Formula, Symmetry, System, Theory, Result, observed
ScUS3, Cmcm, -, r²SCAN+rVV10, total magnetic moment per atom 0.0 μB per atom, -
SnTiSe3, "Pnma, No. 62", -, r²SCAN+rVV10, density ρ 5.45 g/cm^3; energy relative to competing phases 15 meV atom⁻¹; crystal binding energy relative to isolated atoms 4.26 eV atom⁻¹, -
Na5Mn6Pd12O36, P2/m, -, r²SCAN+U, density ρ 4.79 g/cm^3, -
BaHPO4·H2O, P1, -, HSE, calculated min. direct gap 7.29 eV, -
TlHg3O2F3, C2, -, HSE, calculated Eg 2.9 eV, -
SnMnNiO4, "Imma, No. 74", -, r²SCAN+U, calculated Eg 0.3 eV, -
LiBaSF, P4/nmm, (100) surface, r²SCAN, ionization potential (same functional as the slab calculation) 4.83 eV; χ (same functional as the slab calculation) 0.76 eV, -
CsYSiS4, P212121, -, a fit to the RPA's screening (on r²SCAN's bands), range-separation parameter μ 1.24 Å⁻¹, -
ZnBa2Sb2, "Ibam, No. 72", -, r²SCAN+rVV10, incompressibility 37 GPa, -
PbCuGd, "P63mc, No. 186", -, r²SCAN, formation enthalpy -0.5 eV atom⁻¹, -
RuUKO6, "F-43m, No. 216", -, r²SCAN, mean atomic volume 14 Å^3/atom, -
Ga4PtNiMg, "P4/mmm, No. 123", -, r²SCAN, formation enthalpy -0.5 eV atom⁻¹, -
Cd3As2, "Pn-3m, No. 224", -, r²SCAN+rVV10, incompressibility 57 GPa, "Cd3As2 (tetragonal phase I, I41/acd): bulk modulus 54 GPa (300 K, high-pressure powder XRD)"
RuO2, "P42/mnm, No. 136", -, HSE, calculated Eg 0.6 eV, "band gap 0 eV (a metal, no gap)"
WU2CaO10, "P1, No. 1", -, r²SCAN, total magnetic moment per atom 0.0 μB per atom, -
HgS, "P6222, No. 180", -, GGA-PBE, mean atomic volume 24 Å^3/atom, HgS (F-43m): volume 25.05 Å³/atom (diffraction)
ScNa2RbF6, "R3, No. 146", -, r²SCAN, density ρ 3.23 g/cm^3; energy relative to competing phases 30 meV atom⁻¹; crystal binding energy relative to isolated atoms 4.74 eV atom⁻¹, -
ZnHgF4, "Cmmm, No. 65", -, HSE, calculated Eg 3.4 eV, -
Mg4Ca2As3P, "P3m1, No. 156", -, r²SCAN+rVV10, calculated Eg 1.6 eV, -
PdSe6Br2, "P-1, No. 2", -, HSE, calculated min. direct gap 1.51 eV, -
Tl4CsF5, "I-4, No. 82", -, GGA-PBE, calculated Eg 3.3 eV, -
TiLiCsS3, "Cmcm, No. 63", -, HSE, calculated min. direct gap 2.16 eV, -
AgLiI2, "P4/mmm, No. 123", -, r²SCAN, total magnetic moment per atom 0.0 μB per atom, -
PbLiBO3, "P3, No. 143", -, r²SCAN, calculated min. direct gap 3.97 eV, -
(H3O)Cl·H2O, Pm, -, r²SCAN, ion-clamped dielectric constant 2.30, -
Bi2PdK2, "Cmcm, No. 63", -, r²SCAN, mean atomic volume 37 Å^3/atom, -
FeBaO3, "Cmcm, No. 63", -, HSE, Eg (HSE06) 2.15 eV, -
CsFeSe2O8, "C2/m, No. 12", -, r²SCAN+U, formation enthalpy -1.2 eV atom⁻¹, -
NbTmBa2O6, "I4/m, No. 87", -, GGA-PBE, formation enthalpy -3.1 eV atom⁻¹, -
ThRh, Cmcm, -, r²SCAN, mean atomic volume 23 Å^3/atom, -
Pu3Ru2In, P4/mmm, -, GGA-PBE, calculated Eg 0.0 eV, -
YEuIF4, "P4/nmm, No. 129", -, r²SCAN, mean atomic volume 20 Å^3/atom, -